Simulation summary

At the DFT-r2SCAN level, SrO2 (space group I4/mmm) shows a volume of 13.9 Å³/atom. As measured, it has a volume of 13.76 Å³/atom (diffraction).
According to DFT-r2SCAN, Fe₃Cr₃W₈N₁₆ (space group R3̄m, rhombohedral) has a volume of 10.1 Å³/atom.
At the optB88-vdW level, SnBi₃Sb₆ (space group R3m, rhombohedral) shows a volume of 33.3 Å³/atom.
At the DFT-r2SCAN level, ScHfZrN₃ (space group Imm2, orthorhombic) shows a volume of 11.7 Å³/atom.
At the DFT-PBEsol level, TiRe₂Al (space group Fm3̄m, cubic) shows a volume of 14.4 Å³/atom.
At the rev-vdW-DF2 level, WMoTe₂Se₂ (space group P6̄m2, hexagonal) shows a volume of 22.9 Å³/atom.
At the DFT-r2SCAN level, ZnIn₂SnN₄ (space group Pmn2₁, orthorhombic) shows a volume of 14.5 Å³/atom.
According to r2SCAN+rVV10, TlCu₂VTe₄ (space group Cc, monoclinic) has a volume of 28.6 Å³/atom.
At the r2SCAN+rVV10 level, Ta₃As₂ (space group I4/mmm, tetragonal) shows a volume of 17.6 Å³/atom.
At the DFT-HSE06 level, Ge3AsP (space group C2/m) shows a volume of 24.5 Å³/atom.
At the optB86b-vdW level, GeRuTe (space group Pmn2₁, orthorhombic) shows a volume of 19.6 Å³/atom.
According to HSE06+D3, (SF₃)(BF₄) (space group P3̄, trigonal) has a volume of 14.8 Å³/atom. Measurements on (SF3)(BF4) (Pnma) find a volume of 13.77 Å³/atom (diffraction).